DFT results

Formula  Space group  System  Method  Remark  Result  experiment
HfTeSe$_4$  C2/m, no. 12  atomically thin sheet, 3 ML  LDA  -  calculated smallest direct gap 0.733 eV  -
Tl$_2$ZrSe$_3$  P2$_1$/m, no. 11  (010) surface, 6.0 Å thick film  GGA-PBEsol  -  calculated smallest direct gap 1.190 eV  -
BeGeN2  Pna21  (010) surface, 5.9 Å film  vdW-DF2  -  calculated smallest direct gap 2.495 eV  bulk BeGeN2 (Pmc21): band gap = 4.9 eV (powder, diffuse reflectance)
Mg$_2$SeI$_2$  P-3m1, no. 164  -  HSE06+D3  -  calculated smallest direct gap 3.873 eV  -
BeCdZnTe3  P3m1  -  r²SCAN  -  calculated smallest direct gap 1.666 eV  -
Tl5F3Br2  C2/m  (010) surface, 8.6 Å film  HSE03+SOC  -  calculated smallest direct gap 3.269 eV  -
SrHOBr  P6$_3$mc, no. 186  (11-20) surface, 4.1 Å thick film  HSE  -  calculated smallest direct gap 5.497 eV  -
Cs$_2$VOF$_5$  I4mm, no. 107  (100) surface, 12.4 Å thick film  N12-SX  -  calculated smallest direct gap 4.567 eV  -
NaO2  Pa-3  (110) surface, 7.7 Å film  HSE  -  calculated smallest direct gap 2.555 eV  -
K$_2$PtSb$_2$  Cmcm, no. 63  -  HSE  -  calculated smallest direct gap 1.132 eV  -
Cs2AuH5  I4mm  (100) surface, 9.3 Å film  HSEsol  -  calculated smallest direct gap 2.373 eV  -
BaMgBiH  P3m1, no. 156  -  HISS  -  calculated smallest direct gap 2.547 eV; hole mass (harmonic mean over directions) 0.348 m_e  -
ordered MoS$_{1.5}$Te$_{0.5}$  P2/m, no. 10  atomically thin sheet, 2 ML  SCAN+rVV10  -  calculated smallest direct gap 1.593 eV  -
UO$_2$F$_2$  R-3m, no. 166  -  r²SCAN  -  calculated smallest direct gap 2.729 eV  -
Ca$_2$AgAuAs$_2$  P-6m2, no. 187  (11-20) surface, 6.6 Å thick film  HSE  -  calculated smallest direct gap 0.648 eV  -
TiGeTe$_6$  C2/m, no. 12  atomically thin sheet, 2 ML  HSEsol+SOC  -  calculated smallest direct gap 0.571 eV  -
La2Ni2O5  P42/m  (110) surface, 9.3 Å film  HISS+SOC  -  calculated smallest direct gap 2.778 eV  -
GaBiO4  Cmmm  (010) surface, 10.1 Å film  PBEsol+D3  doubtful: the gap is so narrow that the bands may be crossed or inverted  calculated smallest direct gap 0.035 eV  -
InGa2AlO6  C2/c  (001) surface, 5.2 Å film  r2SCAN+rVV10  -  calculated smallest direct gap 2.325 eV  -
LiLuTe$_2$  R-3m, no. 166  (11-20) surface, 18.9 Å thick film  HSE  -  calculated smallest direct gap 1.829 eV  -
RbO$_4$Br  Pnma, no. 62  -  HSE  -  calculated smallest direct gap 5.979 eV  -
In$_6$TeS$_2$Se$_3$  Cm, no. 8  -  HISS  -  calculated smallest direct gap 1.590 eV; hole mass (harmonic mean over directions) 0.315 m_e  -
LaBS$_3$  P2$_1$/m, no. 11  (100) surface, 15.1 Å thick film  HISS  -  calculated smallest direct gap 2.989 eV  bulk LaBS3 (Pna21): band gap = 2.9 eV (powder, diffuse reflectance)
Y$_2$CI$_2$  R-3m, no. 166  atomically thin sheet, 1L nanosheet  HSE06+D3  -  calculated smallest direct gap 1.643 eV; hole mass (harmonic mean over directions) 0.342 m_e  -